Simulation summary

DFT (r2SCAN) gives ScFe6Ga6 (Immm) a total magnetic moment per atom of 1.00 Bohr magnetons per atom.
In the lab, BiNbO4 (P-1) shows a volume of 13.55 Å³/atom (diffraction). hybrid DFT (HSE06) gives beta-bismuth niobate an average volume per atom of 13.8 Å^3/atom.
Meep, on r²SCAN predicts that PtSn4 (Ccce) has a wire-grid ER (193 nm) of 10.4 dB and a WGP transmittance T at λ = 193 nm of 28 %.
hybrid DFT (HSE06) gives AsInMg2N4 (Pmn2_1) a HSE06 lattice thermal conductivity in the a direction at 300 K from the phonon BTE of 42.46 W m-1 K-1, a lattice thermal conductivity κb at 300 K from HSE06 BTE calculations of 32.34 W m-1 K-1, a κL,c (300 K, BTE, HSE06) of 43.20 W m-1 K-1, a Λ50 at 300 K (phonon BTE, HSE06) of 462.5 nm, an isotropic average of κl at 300 K in the absence of isotopic disorder (HSE06 Boltzmann transport calculation) of 39.91 W m-1 K-1 and a 4ph share of the total scattering rate of heat-carrying phonons at 300 K (HSE06 phonon BTE) of 2.5 %.